DFT results

1. Cl$_6$IrKMg (P312): GGA-PBEsol formation energy -1.3 eV per atom
2. HfCoCu4 (F-43m): HSE (remark: doubtful) formation energy -0.1 eV per atom
3. In$_2$SeSn (Pmn2$_1$): AM05 (remark: doubtful: it includes the strain energy of another functional's geometry) formation energy -0.2 eV per atom
4. MgOSc$_2$Zr (P4/mmm): HSE (remark: doubtful: it includes the strain energy of another functional's geometry) formation energy -1.2 eV per atom
5. CrNi$_9$Sc$_2$ (P4/mmm): PET-OMat-S (machine-learned potential) formation energy -0.3 eV per atom
6. Mo2As2P (Cm): HSE (remark: doubtful: it includes the strain energy of another functional's geometry) formation energy -0.4 eV per atom
7. Sr2Y2O4IBr (P4mm): GGA-PBEsol formation energy -2.9 eV per atom
8. Al6N5As (R3): GGA-PBEsol formation energy -1.1 eV per atom
9. GaPt$_4$Sc$_5$ (P4/mmm): AM05 (remark: doubtful: it includes the strain energy of another functional's geometry) formation energy -1.1 eV per atom
10. Al$_3$In$_2$P$_2$Sb$_3$ (Cm): r²SCAN formation energy -0.3 eV per atom
11. In$_2$PbPd$_8$Sb$_4$Sn (Cmmm): HSE formation energy -0.4 eV per atom
12. Au$_4$Ti (I4/m): HSE formation energy -0.3 eV per atom
13. wurtzite-stannite CZTSe: BEEF-vdW (remark: doubtful: it includes the strain energy of another functional's geometry) formation energy -0.4 eV per atom; vs experimental value: Cu2ZnSnSe4 (I-4): formation enthalpy = -391.91 kJ/mol (298 K, calorimetry from elements)
14. Fe$_9$Se$_8$ (Fm-3m): OFR2 (remark: doubtful: it includes the strain energy of another functional's geometry) formation energy -0.2 eV per atom
15. D022 vanadium trialuminide: optPBE-vdW formation energy -0.3 eV per atom; vs experimental value: formation enthalpy = -111 kJ/mol, or -0.288 eV per atom (at 298 K, by calorimetry)
16. Lu2CrAlO6 (P4/mmm): r2SCAN+rVV10 (remark: not the ground state) formation energy -3.2 eV per atom